DFT results

formula; symmetry; system; theory; remark; result; experimental value
(1 1 0) Cr5Rh surface; P4/mmm; 8.0 Å thick film; PBEsol+DMFT; -; computed energy gap 0.00 eV; -
(11-20) Zn2In2O5 surface; R3m; 3.4 Å thick film; HSE06 hybrid DFT; -; computed lowest direct bandgap 2.514 eV; -
Ba2CuN2; I4/mmm; neutral Cu vacancy, 25 atoms per supercell; HSE06 hybrid DFT; -; mean density of states in a window of roughly ±0.4 eV centred on EF 0.628 states/eV per atom; -
AgCuSbS4; Imma; neutral Sb-on-Cu antisite, 28-atom cell; r2SCAN meta-GGA; -; "average outward displacement of the defect's nearest neighbors 0.170 Å; displacement d_max of the most displaced host atom 0.446 Å"; -
Ti5Ir6Zn; Immm; -; PET-OMat-S (machine-learned potential); -; enthalpy of formation -0.81 eV/atom; -
Mg2CuGaSe4; I-42m; Se-site Cl, 1 out of 20; HISS; -; "computed maximum bandgap in the neighbourhood of the Fermi energy 1.338 eV; computed energy separation between the highest filled and lowest empty states 0.987 eV; total magnetization of the cell 1 Bohr magnetons; largest local magnetic moment (spin contribution) 0.283 Bohr magnetons"; -
rhenium(VI) oxide (ReO3); P6/mmm; (10-10) face, 6.2 Å thick film; r2SCAN meta-GGA; -; E_surf 0.97 J/m^2; -
silver metaborate (AgBO2); I-42d; (1 1 0) face, 14.8 Å thick film; revTPSS; -; ionization potential (IP) 5.57 eV; -
Mo3VSe8; P-6m2; Mo-site Ga (site 2 of 2), 1 out of 9; HSE06 hybrid DFT; -; largest local magnetic moment (spin contribution) 1.279 Bohr magnetons; -
Sr2SnO4; P42/ncm; P substituting for Sn, 1 in 4; DD-r2SCANH; -; "computed maximum bandgap in the neighbourhood of the Fermi energy 3.121 eV; computed energy separation between the highest filled and lowest empty states 0.000 eV"; undoped Sr2SnO4 (Cmce): optical gap 4.6 eV (roughly, at an unstated temperature, by optical absorption)
CuTa2O6; P-1; Hf substituting for Ta, 1 in 8; PBEsol+DMFT; not the ground state; "largest lasting magnetic moment of any d shell in the paramagnetic regime 0.849 Bohr magnetons; largest instantaneous d-electron local moment 0.944 Bohr magnetons"; -
Mo3S2SeTe3; Cm; -; HSE06 hybrid DFT; -; "computed maximum bandgap in the neighbourhood of the Fermi energy 1.176 eV; computed energy separation between the highest filled and lowest empty states 1.176 eV"; -
full-Heusler FeCo2Ge; -; Ge-site Ru, 1 out of 8; r2SCAN meta-GGA; -; "mean density of states in a window of roughly ±0.4 eV centred on EF 0.324 states/eV per atom; spin polarisation in the vicinity of the Fermi level -4.54 %; total magnetization of the cell 51.86 Bohr magnetons; largest local magnetic moment (spin contribution) 3.181 Bohr magnetons"; -
(0 1 0) PtAg3 surface; C2/m; 4.2 Å thick film; HSE06 hybrid DFT; -; mean density of states in a window of roughly ±0.2 eV centred on EF 0.349 states/eV per atom; -
TaNb2Mo3; Pmma; -; DFT (PBEsol); -; enthalpy of formation -0.09 eV/atom; -
dizirconium silicide (Zr2Si); I4/mcm; -; DFT (PBEsol); -; mean density of states in a window of roughly ±0.4 eV centred on EF 0.610 states/eV per atom; -
Pt5PdCu4; P4/mmm; -; optB88-vdW; doubtful: it includes the strain energy of another functional's geometry; enthalpy of formation -0.09 eV/atom; -
(1 0 0) Sc4CNO2 surface; I4/mmm; 6.7 Å thick film; DFT (PBEsol); -; E_surf 1.27 J/m^2; -
zinc monoselenide (ZnSe); Pmmn; (1 0 0) face, 8.0 Å thick film; HSE03; -; computed lowest direct bandgap 2.665 eV; bulk ZnSe (F-43m): band gap 2.67 eV (300 K, direct)
Y10In3Te3; P-62m; -; r2SCAN+SOC; -; mean density of states in a window of roughly ±0.4 eV centred on EF 0.702 states/eV per atom; -
cubic Rb3Bi; Fm-3m; -; r2SCAN+SOC; doubtful: the gap is so narrow that the bands may be crossed or inverted; computed energy gap 0.14 eV; -
Hf6PtBi; Pm-3; Pt-site Fe, 1 out of 4; r2SCAN+rVV10; -; "mean density of states in a window of roughly ±0.4 eV centred on EF 0.849 states/eV per atom; spin polarisation in the vicinity of the Fermi level -7.90 %; total magnetization of the cell 1.601 Bohr magnetons; largest local magnetic moment (spin contribution) 2.822 Bohr magnetons"; -
MnPtSe4; C2/m; sheet, 2 layers; rVV10; not the ground state; largest local magnetic moment (spin contribution) 2.990 Bohr magnetons; -
(1 1 0) Cs5F4Cl surface; C2/m; 8.1 Å thick film; DFT (PBEsol); -; electron affinity χ 0.90 eV; -